Computed values

r²SCAN predicts that trigonal MgSn2Se3 (No. 164) has a volume of 25.2 Å³ per atom.
PET-OMAD-S+D3(BJ) (machine-learned potential) gives tetragonal HgBe4S5 (No. 119) (uniaxial [110] strain of -3%, laterally clamped) an energy difference ΔE with respect to the unstrained lattice of 5.832 meV/atom and a uniaxial stress (tension positive) of -4.048 GPa.
r2SCAN+SOC predicts that orthorhombic RuIr2 (No. 63) has a computed bandgap of 0.00 eV.
MACE-MPA-0 (machine-learned potential) gives LiGaS2 (I-42d) an elastic stiffness constant C44 of 35.34 GPa, a Hill-averaged Poisson ratio of 0.280, a longitudinal wave speed c_L in a polycrystal of 5.223 km s⁻¹, a polycrystalline transverse sound velocity of 2.888 km s⁻¹ and a Debye temperature Θ_D from the average sound velocity of 349.5 K.
vdW-DF3-opt1 gives ZB gallium arsenide a volume of 22.6 Å³ per atom. When it is measured, the volume is 22.59 Å³/atom (diffraction).
PET-OMat-S (machine-learned potential) predicts that hexagonal LaCu2Al3 (No. 191) has a ΔE_f of -0.46 eV/atom.
PBEsol gives Li2TeS3 (Cc) (remark: without LO-TO splitting) a top zone-centre optical mode of 348 cm^-1. Experimentally, Li2TeS3 (P21/c) has a highest zone-centre phonon of 364 cm⁻¹ (powder, FT-Raman spectroscopy).
BEEF-vdW gives trigonal NaAlTe2 (No. 164) a min. optical phonon freq. at Γ (imag. as negative) of 82.17 cm^-1.
PBEsol predicts that monoclinic ordered Hg0.75Zn0.25S0.75Se0.25 (No. 6) has a volume of 24.5 Å³ per atom.
HSE06 predicts that cubic Ca3MgTe4 (No. 215) has a computed bandgap of 3.34 eV.
SevenNet-l3i5 (machine-learned potential) gives Ta2MoVC4 (Pmm2) a min. optical phonon freq. at Γ (imag. as negative) of 106.3 cm^-1.
PBEsol predicts that hexagonal Ag3Cu (No. 194) (keeping the Pt3Cu lattice) has a 300 K lattice-scattering resistivity in the basal plane of 2.485 micro-ohm cm, a phonon-limited electrical resistivity ρ_c at 300 K of 1.863 micro-ohm cm, an e-ph coupling constant of 0.153 and an average distance an electron travels between collisions at 300 K of 39.45 nm.
evGW0@PBEsol predicts that trigonal TlCdBiCl6 (No. 149) has a computed E_g^dir of 5.476 eV.
WC predicts that InSnF5 (Immm) (+1.5% biaxial strain in the (001) plane, other dimensions held) has a computed bandgap of 2.32 eV.
r²SCAN predicts that Sr2NiZnN (P4/mmm) has a volume of 21.1 Å³ per atom.
r2SCAN+D3(BJ) gives La2SeO5 (Aem2) a min. optical phonon freq. at Γ (imag. as negative) of -40.33 cm^-1.
PBEsol gives orthorhombic NbNi2 (No. 63) (biaxially strained by -0.8% in the (001) plane) (remark: without LO-TO splitting) a top zone-centre optical mode of 251 cm^-1.
PBEsol gives cubic TiNi2 (No. 227) a ΔE_f of -0.39 eV/atom.
PBEsol gives Ba2MgTe2Cl2 (I4/mmm) a volume of 35.0 Å³ per atom.
LDA gives tetragonal ordered Zr2Sn0.75Ge0.25 (No. 107) a near-Fermi-level density of states (DOS, window half-width ≈ 0.4 eV) of 0.814 states/eV per atom.
PBEsol predicts that In3AlPAs3 (Pmm2) (at 2 GPa) has a min. optical phonon freq. at Γ (imag. as negative) of 41.52 cm^-1.
PBEsol predicts that monoclinic Cs2KCo3Se6 (No. 12) has a volume of 22.1 Å³ per atom.
PBEsol predicts that rhombohedral NiCN2 (nickel carbodiimide) (No. 166) (biaxially strained by -1.5% in the (0001) plane) has a volume of 9.1 Å³ per atom. As measured, unstrained NiCN2 (P63/mmc) has a volume of 9.98 Å³/atom (293 K, diffraction).
r2SCAN+SOC predicts that SrPtSi3 (I4mm) has a volume of 18.5 Å³ per atom.
PBEsol gives monoclinic LiO8 (No. 8) (remark: doubtful: the cells may differ in a second way, such as a distortion that only some of them made, so their differences needn't come from the stated change) a min. optical phonon freq. at Γ (imag. as negative) of -41.07 cm^-1.
HSE06 predicts that rhombohedral ScGaCO (No. 166) has a ΔE_f of -1.52 eV/atom.
rVV10 predicts that beta-krypton difluoride (pressure: 1 GPa) (remark: without LO-TO splitting) has a top zone-centre optical mode of 500 cm^-1.
r²SCAN predicts that hexagonal CsY2TlSe4 (No. 187) (uniaxially strained by -1% along [0001]) has an average lateral strain of 0.260 %.
r2SCAN+SOC predicts that Pt3AuInSn (P3m1) has a near-Fermi-level density of states (DOS, window half-width ≈ 0.2 eV) of 0.400 states/eV per atom.
r²SCAN predicts that MgGa4P4S (R3m) has a min. optical phonon freq. at Γ (imag. as negative) of 49.32 cm^-1, an average ε_∞ of 8.094 and a static refractive index n(0) averaged over directions of 2.845.
optB88-vdW gives cubic Ni3SnN (No. 221) (biaxially strained by -3% in the (111) plane) a min. optical phonon freq. at Γ (imag. as negative) of -88.57 cm^-1.
r2SCAN+D3(BJ) predicts that ScInS3 (P21/m) (+0.75% uniaxial strain along [010]) has an energy difference ΔE with respect to the unstrained lattice of 0.322 meV/atom and a uniaxial stress (tension positive) of 0.598 GPa.